Formula & Space group & System & expt. & Functional & Result \\
\hline
cubic mercury telluride & F$\bar{4}$3m, No. 216 & - & a = 6.41 Å (zincblende (B3)), density 8.1 g/cm³ & DFT-r2SCAN & length of lattice vector a 6.574 Å; ρ 7.671 g/cm3; mean NN distance 2.847 Å \\
monoclinic manganese(II) chloride (MnCl$_2$) & C2/m, No. 12 & - & MnCl2 (R-3m): density 3 g/cm³ (298 K, X-ray lattice constants) & rVV10 & length of lattice vector a 6.382 Å; b-axis lattice constant 3.693 Å; unit-cell parameter c 6.156 Å; ρ 3.070 g/cm3; mean NN distance 2.548 Å; interaxial angle β in the conventional cell 110.3 deg \\
monoclinic Mg$_2$CdSn$_5$O$_8$ & Pm, No. 6 & at 6 GPa & - & r2SCAN+D3(BJ) & length of lattice vector a 7.953 Å; b-axis lattice constant 3.471 Å; unit-cell parameter c 9.051 Å; ρ 6.070 g/cm3; mean NN distance 2.068 Å; minimum first-shell distance around Cd 2.226 Å \\
antifluorite Li2Te & Fm-3m & - & a = 6.5 Å (fluorite, X-ray diffraction), density 3.39 g/cm³ (fluorite, X-ray) & DFT-r2SCAN & length of lattice vector a 6.499 Å; ρ 3.423 g/cm3; mean NN distance 2.814 Å \\
tetragonal Ba$_3$PbTi$_2$O$_9$ & P4mm, No. 99 & at 15 GPa & - & DFT-r2SCAN & length of lattice vector a 3.999 Å; unit-cell parameter c 11.94 Å; ρ 7.466 g/cm3; mean NN distance 2.121 Å; mean distance between the lead site and the 6 closest atoms 2.052 Å \\
orthorhombic Pd$_3$Sn & Pmmn, No. 59 & (100) biaxial strain, ε = +1.6% & - & DFT-PBEsol & length of lattice vector a 4.521 Å; b-axis lattice constant 5.805 Å; unit-cell parameter c 4.858 Å; ρ 11.41 g/cm3; mean NN distance 2.766 Å; minimum first-shell distance around Sn 2.765 Å \\
hexagonal B$_6$N$_5$P & P$\bar{6}$m2, No. 187 & at 4 GPa & - & r2SCAN+D3(BJ) & length of lattice vector a 2.635 Å; unit-cell parameter c 18.71 Å; ρ 2.448 g/cm3; mean NN distance 1.521 Å; minimum first-shell distance around B 1.521 Å; d$_{max}$ from B to its first coordination shell 1.521 Å \\
tetragonal zinc oxide (ZnO) & P4/mmm, No. 123 & (001) biaxial strain, ε = -2% & unstrained ZnO (zincite, P63mc): density 5.7 g/cm³ & rev-vdW-DF2 & length of lattice vector a 2.784 Å; ρ 4.902 g/cm3; mean NN distance 1.968 Å; minimum first-shell distance around O 1.968 Å; d$_{max}$ from O to its first coordination shell 1.968 Å \\
Ag2Cu2Al & I4mm & -1.6% biaxial strain in the (001) plane & - & DFT-PBEsol & length of lattice vector a 2.933 Å; unit-cell parameter c 16.36 Å; ρ 8.723 g/cm3; mean NN distance 2.567 Å; minimum first-shell distance around Ag 2.655 Å; d$_{max}$ from Ag to its first coordination shell 3.191 Å \\
Hf$_2$Sn$_2$S$_3$Se$_5$ & - & isolated sheet & - & DFT-PBEsol & length of lattice vector a 3.708 Å; b-axis lattice constant 12.87 Å; mean NN distance 2.596 Å; thickness excluding van der Waals radii 3.476 Å \\
tetragonal Cs$_2$Cu$_2$TiSe$_4$ & P4$_2$/mcm, No. 132 & at 2 GPa & Cs2Cu2TiSe4 (P42/mcm) at ambient pressure: a = 5.852, c = 14.234 Å (153 K, diffraction) & DFT-PBEsol & length of lattice vector a 5.697 Å; unit-cell parameter c 13.88 Å; ρ 5.577 g/cm3; mean NN distance 2.653 Å; minimum first-shell distance around Cs 3.541 Å; d$_{max}$ from Cs to its first coordination shell 4.155 Å \\
hexagonal Au$_2$In & P6$_3$/mmc, No. 194 & - & - & DFT-PBE & length of lattice vector a 4.851 Å; unit-cell parameter c 5.795 Å; ρ 14.31 g/cm3; mean NN distance 2.833 Å \\